Calculated properties

- Pa3Sb4 (I-43d): r²SCAN (remark: the magnetic order is undecided) maximum local magnetic moment 0.88 Bohr magnetons, saturation magnetisation μ_0M_s 0.18 T, unsigned degree of spin polarisation at E_F 98 %, E(lowest non-FM order) − E(FM) 2 meV per magnetic atom
- Heusler Ni2MnSn: r²SCAN maximum local magnetic moment 3.84 Bohr magnetons, saturation magnetisation μ_0M_s 0.95 T, unsigned degree of spin polarisation at E_F 22 %, E(lowest non-FM order) − E(FM) 83 meV per magnetic atom; vs observed: saturation magnetisation = 0.754 T (full Heusler, approximate value)
- Ba2TaMoO6 (P6_3/mmc): r²SCAN maximum local magnetic moment 1.22 Bohr magnetons, saturation magnetisation μ_0M_s 0.00 T, E(lowest non-FM order) − E(FM) -89 meV per magnetic atom
- RbCoO2 (P21/c): r²SCAN+U+rVV10 maximum local magnetic moment 2.70 Bohr magnetons, saturation magnetisation μ_0M_s 0.00 T, E(lowest non-FM order) − E(FM) -176 meV per magnetic atom
- MnCl2 (P4_2/mnm): r²SCAN+U+rVV10 maximum local magnetic moment 4.47 Bohr magnetons, saturation magnetisation μ_0M_s 0.00 T, E(lowest non-FM order) − E(FM) -34.1 meV per magnetic atom
- LaMnSi (P4/nmm): r²SCAN maximum local magnetic moment 3.64 Bohr magnetons, E(lowest non-FM order) − E(FM) -146 meV per magnetic atom; vs observed: ordered moment = 3.27 μB (powder, for Mn, 1.4 K, neutron diffraction)
- Li2CuO2 (C2/m): r²SCAN maximum local magnetic moment 0.63 Bohr magnetons, saturation magnetisation μ_0M_s 0.00 T, E(lowest non-FM order) − E(FM) -6 meV per magnetic atom; vs observed: Li2CuO2 (Immm): ordered moment = 0.92 μB (for Cu, very low temperature), saturation moment per atom = 0.198 μB (single crystal, in a saturating field, 1.45 K, pulsed-field magnetization to 60 T)
- Co3H3Te2O12 (P1): r²SCAN+rVV10 (remark: the magnetic order is undecided) maximum local magnetic moment 2.86 Bohr magnetons, saturation magnetisation μ_0M_s 0.25 T, E(lowest non-FM order) − E(FM) 0.0 meV per magnetic atom
- Sr2ReTcO6 (I4/m): r²SCAN maximum local magnetic moment 1.41 Bohr magnetons, saturation magnetisation μ_0M_s 0.00 T
- Hf4Fe2In3Sn2 (P2/m): r²SCAN maximum local magnetic moment 1.58 Bohr magnetons, saturation magnetisation μ_0M_s 0.00 T, unsigned degree of spin polarisation at E_F 0.0 %, E(lowest non-FM order) − E(FM) -7 meV per magnetic atom
- V5Si3 (P6_3/mcm): PBE maximum local magnetic moment 0.25 Bohr magnetons, saturation magnetisation μ_0M_s 0.09 T, unsigned degree of spin polarisation at E_F 20 %, E(lowest non-FM order) − E(FM) 1 meV per magnetic atom
- Ba2CaOsO6 (Fm-3m): r²SCAN (remark: the magnetic order is undecided) maximum local magnetic moment 0.89 Bohr magnetons, saturation magnetisation μ_0M_s 0.16 T